Q: What does MACE-MPA-0 (machine-learned potential) give for hexagonal titanium iridium germanide Ti3Ir2Ge3 (P-62m, hexagonal)?
A: The enthalpy of formation is -0.62 eV/atom.

In experiments on undoped V2O5 (Pmmn), the optical gap is 2.31 eV (powder, diffuse reflectance).
Task: estimate the B3PW91 result for the point defect Pt(V) in B-V2O5 (1 of 8 replaced).
Answer: calculated maximum bandgap in the neighbourhood of the Fermi energy 2.016 eV, calculated gap between the highest occupied and lowest unoccupied levels 2.016 eV, total spin moment ms of the cell 1 μ_B and highest spin magnetic moment among all atomic sites 0.600 μ_B

Q: What does HSE give for BaAl2S4 (I422)?
A: The volume is 25.8 Å³ per atom.

Q: What does GGA-PBEsol give for the (110) surface of Cs2AgFeCl6 (Fm-3m) (10.7 Å film) (remark: not the ground state)?
A: The magnetic moment is 0.49 Bohr magnetons per atom.